Computed values

Within HSE06, BiRhTe [Pca21] is found to have a calculated bandgap energy of 0.2 eV.
Within HSE06, copper(I) selenocyanate [R3m] is found to have a calculated bandgap energy of 3.1 eV.
Within r2SCAN, CaGe2Rh2 [I4/mmm] is found to have a calculated bandgap energy of 0.0 eV.
Within r2SCANh, Ca3O7Pb2 [Cmc21] is found to have a calculated bandgap energy of 2.2 eV.
CuPdSbS3 [P212121] was studied in HSE06, where its calculated bandgap energy equals 1.3 eV.
Within DD-RSH-CAM with spin-orbit coupling, BaCuLaTe3 [Cmcm] is found to have a calculated bandgap energy of 1.3 eV.
Within HSE06, LaZn2PN4 [I-42m] is found to have a calculated bandgap energy of 3.2 eV.
14H-SiC [P3m1] was studied in HSE06, where its calculated bandgap energy equals 2.7 eV. As measured, SiC (4H polytype, P63mc) has a band gap of 3.26 eV.
Al4C5Ti2 [R-3m] was studied in r2SCAN, where its calculated bandgap energy equals 0.0 eV.
Sc4SiTe3 [P2/c] was studied in r2SCAN, where its calculated bandgap energy equals 0.0 eV.
Cs2F7Pa [C2/c] was studied in r2SCAN, where its calculated bandgap energy equals 4.6 eV.
Cl6MgTl4 [Im-3m] was studied in HSE06, where its calculated bandgap energy equals 3.7 eV.
ErS2Tl [R-3m] was studied in r2SCAN (remark: 4f levels left out), where its calculated bandgap energy equals 1.6 eV.
Within r2SCAN, Al2Cu2SSe3 [C2] is found to have a calculated bandgap energy of 1.7 eV.
Cd3Te4Zn [I-42m] was studied in r2SCAN+rVV10, where its calculated bandgap energy equals 1.3 eV.
GaNaO6Si2 [C2/c] was studied in HSE06, where its calculated bandgap energy equals 6.5 eV.